According to PET-OMat-S (machine-learned potential), Pt4CuAgGa2 [Cmmm] has a mean atomic volume of 15.1 Å3/atom.
According to DFT-PBEsol, WMnFeAl [F-43m] (+1% biaxial strain in the (001) plane) has a mean atomic volume of 12.3 Å3/atom.
At the MACE-MPA-0 (machine-learned potential) level, TaRhNi2 [I-4m2] shows a mean atomic volume of 13.4 Å3/atom.
According to DFT-HSE06, CdIn2S4 [I4/m] has a mean atomic volume of 26.8 Å3/atom. When CdIn2S4 (Fd-3m) is measured, the volume is 22.48 Å³/atom (diffraction).
At the DFT-PBEsol level, La6Sb2Se3S [C2] shows a mean atomic volume of 28.9 Å3/atom.
At the rSCAN level, GaAl2P2Sb [I-4m2] (-2.4% uniaxial strain along [001]) shows a mean atomic volume of 22.9 Å3/atom.
According to DFT-r2SCAN, ordered YAgSe1.5S0.5 [Cm] has a mean atomic volume of 25.4 Å3/atom.
At the r2SCAN+D3(BJ) level, ordered In0.5Al0.25Ga0.25S [Cm] shows a mean atomic volume of 23.4 Å3/atom.